With RPBE, we obtain for the (211) facet of BaRu4Sn6 intermetallic (I-42m) a surface energy of 0.9 J/m².
Calculations on the (111) facet of Zr2NiP (zirconium nickel phosphide) (P21/m) (spin polarisation off) with r2SCAN yield a work function of 3.8 eV.
Calculations on barite (BaSO4) with r2SCAN yield a density of 4.45 g/cm³, an energy above competing phases of -157 meV/atom and a cohesive energy of 5.18 eV/atom. When it is measured, the density is 4.48 g/cm³ (barite, 299 K, X-ray) and the cohesive energy is 2929 kJ/mol, or 5.06 eV per atom (298 K, standard enthalpy of atomisation).
With r2SCAN, we obtain for Y5S2 (yttrium sulfide) (C2/c) a bulk modulus of 56 GPa.
Calculations on CsGdZnTe3 (cesium gadolinium zinc telluride) (Cmcm) with r2SCAN yield a volume of 37 Å³ per atom. As measured, CsGdZnTe3 (Cmcm) has a volume of 35.98 Å³/atom (153 K, diffraction).
With r2SCAN, we obtain for skutterudite RuSb3 a volume of 25 Å³ per atom.
With r2SCAN, we obtain for Zr5Sn3N (zirconium tin nitride) (P63/mcm) a shear modulus of 75 GPa and a Young's modulus of 188 GPa.
Calculations on Cd3SiO5 (P4/nmm) with DD-RSH-CAM with spin-orbit coupling yield a calculated band gap of 3.7 eV.